Simulation summary

When RhAsSe (space group #198) (at 5 GPa) is calculated with r2SCAN, the a is 5.905 Å, the density is 8.283 g/cc, the avg. NN distance rNN is 2.422 Å, the shortest Rh–neighbor distance in the first coordination shell is 2.437 Å, the longest Rh bond length in the first coordination shell is 2.487 Å and the volume change is -3.170 %. In experiments on RhAsSe (pyrite type, Pa-3) at ambient pressure, the density is 8.16 g/cm³ (298 K, X-ray density).
We ran r2SCAN on Pd4Se (space group P-421c) (-1% biaxial strain in the (001) plane) and found that its a is 5.219 Å, its unit cell dimension c is 5.776 Å, its density is 10.65 g/cc, its avg. NN distance rNN is 2.456 Å, its shortest Se–neighbor distance in the first coordination shell is 2.456 Å and its longest Se bond length in the first coordination shell is 2.519 Å. Measurements on unstrained Pd4Se (P-421c) find a = 5.23, c = 5.646 Å and a density of 10.74 g/cm³ (pycnometry).